formula & space group & case & theory & remark & result & experiment \\
\hline
calcium hexaboride & Pm-3m, no. 221 & - & revPBE & - & bulk modulus B0 144 GPa & bulk modulus = 170 GPa (powder, synchrotron XRD in a diamond anvil cell at room temperature) \\
A15 trivanadium silicide & Pm-3n, no. 223 & - & MS2 & - & heat of formation -0.43 eV/atom & formation enthalpy = -36 kcal/mol (298 K) \\
Ta5Ge3 & I4/mcm, no. 140 & - & HSE & - & atomic volume 16.4 Å^3/atom & - \\
chromite (FeCr2O4) & - & - & vdW-DF-cx & - & theoretical bandgap 0.00 eV & FeCr2O4 (Fddd): band gap = 2.5 eV (single crystal, 10 K, optical conductivity onset from reflectivity) \\
δ-dinickel silicide & - & - & vdW-DF-cx & - & elastic stiffness coefficient c33 348 GPa; elastic stiffness coefficient c44 57.6 GPa; elastic stiffness coefficient c66 68.9 GPa & - \\
orthorhombic germanium monosulfide & - & based on the r²SCAN-rVV10 crystal structure & GGA-PBEsol & on the structure from r²SCAN+rVV10 & high-frequency dielectric constant 12.4 & electronic permittivity = 14.8 (along c) \\
tetragonal sodium thiophosphate & P-421c, no. 114 & - & HSE & - & highest zone-center phonon frequency with LO-TO splitting 579 cm^-1 & - \\
SnBaS2 & P21/c, no. 14 & - & r²SCAN & - & atomic volume 29.7 Å^3/atom & volume = 28.57 Å³/atom (diffraction) \\
α-MnS & Fm-3m & - & B3LYP & - & heat of formation -1.16 eV/atom & formation enthalpy = -51.15 kcal/mol (alabandite, 298 K) \\
EuLi2GeS4 & I-42m, no. 121 & - & BLYP & - & heat of formation -1.30 eV/atom & - \\
BiPdGd & F-43m, no. 216 & - & B3LYP & - & a-axis lattice constant 6.829 Å & a = 6.691 Å (300 K, powder X-ray diffraction) \\
CTGS & P321, no. 150 & - & r2SCAN+D3 & of the electrons alone, at long wavelengths & real part of the refractive index 1.81; birefringence Δn 0.0700 & - \\
Sr2Nb2O7 & Cmc21 & - & GGA-PBEsol & - & a-axis lattice constant 3.949 Å; unit cell dimension b 26.834 Å; unit cell dimension c 5.687 Å & a = 3.933, b = 26.726, c = 5.683 Å (on the paper's own axes) \\
AlPd2 & Pnma, no. 62 & - & vdW-DF3-opt2 & - & heat of formation -0.83 eV/atom & - \\
tetragonal lead tungstate & - & - & vdW-DF3-opt2 & - & bulk modulus B0 74 GPa & bulk modulus = 64 GPa (scheelite type, high-pressure unit-cell compression) \\
β-beryllium iodide & - & - & revPBE & it relaxed far from the starting structure & atomic volume 44.4 Å^3/atom & volume = 33.01 Å³/atom (diffraction) \\